Simulation summary

| Formula | Space group | Functional | Remark | Result | measured |
|---|---|---|---|---|---|
| In2PSb | P3m1, No. 156 | MACE-MPA-0 (machine-learned potential) | - | elastic stiffness constant C44 17.63 GPa; Poisson's ratio (Hill) 0.325; empirical Vickers hardness estimate 2.926 GPa; v_L (polycrystal) 3.826 km/s; aggregate shear-wave velocity V_S 1.948 km/s; Debye temperature (elastic) 206.7 K | - |
| SrW2Si2C | P4/mmm, No. 123 | MACE-MPA-0 (machine-learned potential) | - | elastic stiffness constant C44 69.22 GPa; Poisson's ratio (Hill) 0.281; v_L (polycrystal) 5.363 km/s; aggregate shear-wave velocity V_S 2.960 km/s; Debye temperature (elastic) 383.6 K | - |
| CsInO2 | R-3m, No. 166 | MACE-MPA-0 (machine-learned potential) | - | elastic stiffness constant C44 29.23 GPa; Poisson's ratio (Hill) 0.290; v_L (polycrystal) 4.467 km/s; aggregate shear-wave velocity V_S 2.428 km/s; Debye temperature (elastic) 309.3 K | - |
| Sc2Ni2Te | P-6m2, No. 187 | PET-OMat-S (machine-learned potential) | - | elastic stiffness constant C44 32.62 GPa; Poisson's ratio (Hill) 0.385 | - |
| SrSc2HfO6 | R-3 | MACE-MPA-0 (machine-learned potential) | - | elastic stiffness constant C44 26.74 GPa; Poisson's ratio (Hill) 0.265; v_L (polycrystal) 5.697 km/s; aggregate shear-wave velocity V_S 3.224 km/s; Debye temperature (elastic) 429.5 K | - |
| Ca2MnO3 | P-3m1 | HSE06 hybrid DFT | - | elastic stiffness constant C44 65.58 GPa; maximum local spin moment 4.496 μ_B; Poisson's ratio (Hill) 0.278; v_L (polycrystal) 7.388 km/s; aggregate shear-wave velocity V_S 4.096 km/s; Debye temperature (elastic) 581.4 K | - |
| Li2BaSrSb2 | P-4m2, No. 115 | SevenNet-l3i5 (machine-learned potential) | doubtful: the cell is unstable against strain in DFT | elastic stiffness constant C44 2.17 GPa; Poisson's ratio (Hill) 0.420; v_L (polycrystal) 3.071 km/s; aggregate shear-wave velocity V_S 1.141 km/s; Debye temperature (elastic) 117.4 K | - |
| LuIr | P6_3/mmc, No. 194 | PET-OMat-S (machine-learned potential) | - | elastic stiffness constant C44 43.79 GPa; Poisson's ratio (Hill) 0.341; v_L (polycrystal) 3.558 km/s; aggregate shear-wave velocity V_S 1.748 km/s; Debye temperature (elastic) 208.8 K | LuIr (cubic, CsCl type, Pm-3m): Debye temperature 254.7 K (calorimetric, relaxation calorimetry) |
| Mg3Pb4S7 | R-3m, No. 166 | PET-MAD-S 1.6 (machine-learned potential) | - | elastic stiffness constant C44 46.09 GPa; Poisson's ratio (Hill) 0.266; v_L (polycrystal) 4.338 km/s; aggregate shear-wave velocity V_S 2.449 km/s; Debye temperature (elastic) 286.5 K | - |
| LiScSnPbO6 | R3, No. 146 | SevenNet-l3i5 (machine-learned potential) | - | elastic stiffness constant C44 52.27 GPa; highest phonon frequency at q = 0 for the cell used in the calculation 589.4 cm-1; Poisson's ratio (Hill) 0.288; v_L (polycrystal) 5.430 km/s; aggregate shear-wave velocity V_S 2.965 km/s; Debye temperature (elastic) 424.7 K | - |
| RbAgPo | P4/nmm, No. 129 | PET-MAD-S 1.6 (machine-learned potential) | - | elastic stiffness constant C44 7.55 GPa; Poisson's ratio (Hill) 0.301; v_L (polycrystal) 2.330 km/s; aggregate shear-wave velocity V_S 1.243 km/s; Debye temperature (elastic) 126.4 K | - |
| CaIrGe3 | I4mm | PET-OMat-S (machine-learned potential) | - | elastic stiffness constant C44 24.48 GPa; Poisson's ratio (Hill) 0.383; v_L (polycrystal) 3.954 km/s; aggregate shear-wave velocity V_S 1.724 km/s; Debye temperature (elastic) 213.3 K | - |
| AgHg2GaSe4 | I-42m, No. 121 | PET-OMat-S (machine-learned potential) | - | elastic stiffness constant C44 22.34 GPa; Poisson's ratio (Hill) 0.344; v_L (polycrystal) 3.161 km/s; aggregate shear-wave velocity V_S 1.542 km/s; Debye temperature (elastic) 169.3 K | - |
| MgSn2Te3 | P-3m1, No. 164 | MACE-MPA-0 (machine-learned potential) | - | elastic stiffness constant C44 30.57 GPa; Poisson's ratio (Hill) 0.276; v_L (polycrystal) 3.449 km/s; aggregate shear-wave velocity V_S 1.920 km/s; Debye temperature (elastic) 202.7 K | - |
| Ti3Cr2Si2C7 | R3m | SevenNet-l3i5 (machine-learned potential) | - | elastic stiffness constant C44 16.48 GPa; Poisson's ratio (Hill) 0.400; v_L (polycrystal) 7.613 km/s; aggregate shear-wave velocity V_S 3.109 km/s; Debye temperature (elastic) 463.2 K | - |
| Cd5ZnS3Se3 | R3, No. 146 | MACE-MPA-0 (machine-learned potential) | - | elastic stiffness constant C44 13.30 GPa; Poisson's ratio (Hill) 0.347; v_L (polycrystal) 3.670 km/s; aggregate shear-wave velocity V_S 1.778 km/s; Debye temperature (elastic) 198.2 K | - |